Simulation summary

Task: estimate the vdW-DF2 result for a 2D sheet of PdS2 (palladium sulfide).
Answer: ionization potential 5.69 eV

Q: What does LDA give for the point defect N(i)^× in rhombohedral Ga2NP (R3m, rhombohedral) (28-atom supercell) (remark: doubtful)?
A: The DOS near EF (about ±0.4 eV) is 0.167 states/eV per atom.

Task: estimate the MACE-MPA-0 (machine-learned potential) result for monoclinic ordered Sn0.25Si0.75 (Cm, monoclinic).
Answer: volume 24.0 Å³/atom

Task: estimate the PBEsol result for monoclinic PtNiPd6Ge4Si4 (Cm, monoclinic).
Answer: crystallographic density Dx 9.005 g/cm^3, average nearest-neighbour interatomic distance 2.424 Å, lattice constant a 11.18 Å, unit-cell edge length b 7.020 Å, c 8.256 Å and conventional-cell β 132.5 °

Task: estimate the PBE result for Ba2YTaO6 (Fm-3m).
Answer: calculated electronic band gap 3.41 eV
Experimentally, it has a band gap of 4.6 eV (powder, diffuse reflectance).

Task: estimate the HSE06@PBE result for a (11-20) slab of B4 MgSe (4.2 Å slab).
Answer: calculated Eg^dir 4.163 eV
Experimentally, bulk MgSe (zinc blende, F-43m) has a band gap of 4.05 eV (300 K).

Q: What does PBE give for the point defect N(C) (site 1 of 5) in rhombohedral MoSi4C5 (R3m, rhombohedral) (20% N substitution) (remark: doubtful: the average over energy may be far from the value at the Fermi level itself, and can even change the other way)?
A: The DOS near EF (about ±0.4 eV) is 0.190 states/eV per atom.

Q: What does PBEsol give for the point defect V(Ti)^× in tetragonal BaSrTi2O6 (barium strontium titanium oxide) (I4mm, tetragonal) (30-atom supercell)?
A: The mean outward relaxation of the nearest neighbours around the defect is 0.111 Å and the maximum host-atom displacement is 0.208 Å.